Task: estimate the HSEsol result for CoNi3O4 in Cmmm (+3% uniaxial strain along [001], other dimensions held).
Answer: largest spin moment on one atom 2.631 μB

Task: estimate the r²SCAN result for Zn$_2$MnMg$_3$O$_6$ in P3m1 (P3m1 order with 25% unlike pairs) (remark: not the ground state).
Answer: largest spin moment on one atom 3.971 μB

Task: estimate the r²SCAN result for RbFeTe2 in C2/c.
Answer: largest spin moment on one atom 3.316 μB

Task: estimate the DFT-LDA result for Cr$_2$CuAgSe$_4$ in Cm (+3% biaxial strain in the (001) plane, other dimensions held).
Answer: largest spin moment on one atom 2.895 μB, energy relative to the unstrained cell 21.55 meV/atom and mean in-plane stress, positive in tension 5.812 GPa

Q: What does rev-vdW-DF2 give for NiFeCl$_4$ in C2/m (+1.6% uniaxial strain along [010])?
A: The largest spin moment on one atom is 3.547 μB, the energy relative to the unstrained cell is 0.905 meV/atom and the uniaxial stress, positive in tension is 1.097 GPa.

Q: What does HSE give for HgCr2S4 in Fd-3m?
A: The largest spin moment on one atom is 3.136 μB.
As measured, it has an ordered moment of 2.7 μB (for Cr, 1.5 K, neutron powder diffraction).

Q: What does MS2 give for Mn$_4$AgO$_8$ in R$\bar{3}$m?
A: The largest spin moment on one atom is 2.536 μB.

Task: estimate the PBE+U result for molybdenum ferrite in Imma.
Answer: largest spin moment on one atom 4.150 μB

Q: What does GGA-PBEsol give for kieserite-type H$_2$FeSO$_5$ (+2.25% shear strain between [100] and [010]) (remark: not the ground state)?
A: The largest spin moment on one atom is 3.509 μB, the energy relative to the unstrained cell is 0.396 meV/atom and the shear stress is 0.529 GPa.

Q: What does PBE+U give for CsK2MnF7 in P4/mbm?
A: The largest spin moment on one atom is 2.970 μB.

Q: What does r²SCAN give for VGaAgO$_4$ in Imma?
A: The largest spin moment on one atom is 1.140 μB.

Q: What does r2SCAN+rVV10 give for AlCr$_2$VO$_6$ in R3 (-1% biaxial strain in the (0001) plane) (remark: not the ground state)?
A: The largest spin moment on one atom is 2.457 μB.

Q: What does GGA-PBEsol give for BiFeSrBaO$_6$ in F$\bar{4}$3m (at 4 GPa) (remark: not the ground state)?
A: The largest spin moment on one atom is 2.279 μB.

Task: estimate the PBE+U result for Cu2CrF5 in C2/c.
Answer: largest spin moment on one atom 3.010 μB

Task: estimate the r²SCAN result for ZrNiO$_3$ in R3c.
Answer: largest spin moment on one atom 1.608 μB

Q: What does r²SCAN give for crednerite MnCuO$_2$ (remark: not the ground state)?
A: The largest spin moment on one atom is 3.317 μB.
Experimentally, it has an ordered moment of 3.03 μB (for Mn, roughly, at 4 K, by neutron diffraction, on a powder).

Task: estimate the PBE+U result for LiNiBO3 in Cc.
Answer: largest spin moment on one atom 1.800 μB

Q: What does GGA-PBEsol give for PdCoFe in Pmm2 (on the lattice of FeCoNi)?
A: The largest spin moment on one atom is 2.655 μB.

Q: What does GGA-PBE give for Tl$_2$HgNi$_9$ in I4mm?
A: The largest spin moment on one atom is 0.330 μB.

Task: estimate the GGA-PBE result for NiAs-type manganese monoselenide (-2% biaxial strain in the (0001) plane).
Answer: largest spin moment on one atom 3.881 μB, energy relative to the unstrained cell 5.843 meV/atom and mean in-plane stress, positive in tension -2.024 GPa

Q: What does r²SCAN give for In$_2$FeBa$_2$O$_6$ in C2/m?
A: The largest spin moment on one atom is 3.500 μB.

Task: estimate the r²SCAN result for CoBi2TiO6 in C2/c.
Answer: largest spin moment on one atom 2.670 μB

Task: estimate the DFT-LDA result for eskolaite (chromium sesquioxide) (-2.25% uniaxial strain along [0001], other dimensions held).
Answer: largest spin moment on one atom 2.654 μB
Experiment gives unstrained Cr2O3 (corundum, R-3c) an ordered moment of 2.8 μB (for Cr, neutron diffraction).

Q: What does PBE+U give for CrTiRb$_6$O$_7$ in Pc?
A: The largest spin moment on one atom is 1.950 μB.

Q: What does r2SCANh give for MnTi$_2$Ca$_2$O$_8$ in C2/m (+1% biaxial strain in the (001) plane)?
A: The largest spin moment on one atom is 2.567 μB.

Q: What does GGA-PBEsol give for GdLaO3 in P3m1?
A: The largest spin moment on one atom is 6.779 μB.

Q: What does r²SCAN give for CrSrBO$_4$ in Ccc2?
A: The largest spin moment on one atom is 2.910 μB.

Q: What does DFT-LDA give for ramsdellite MnO2 in Pnma?
A: The largest spin moment on one atom is 2.241 μB.
In the lab, MnO2 (rutile, P42/mnm) shows an ordered moment of 2.34 μB (for Mn, neutron scattering).

Task: estimate the vdW-DF-C09 result for Ge2V2Te5 in P-3m1 (P-3m1 order with 43% unlike pairs).
Answer: largest spin moment on one atom 2.459 μB

Q: What does HSE give for manganous iodide in P$\bar{3}$m1 (at 6 GPa) (remark: not the ground state)?
A: The largest spin moment on one atom is 4.474 μB.
In experiments on MnI2 (hexagonal, P-3m1) at ambient pressure, the ordered moment is 4.6 μB (for Mn, neutron diffraction).

Task: estimate the r²SCAN result for AlBi2FeO6 in R3.
Answer: largest spin moment on one atom 4.095 μB

Task: estimate the r²SCAN result for Mn2FeB2O6 in Pnnm.
Answer: largest spin moment on one atom 4.570 μB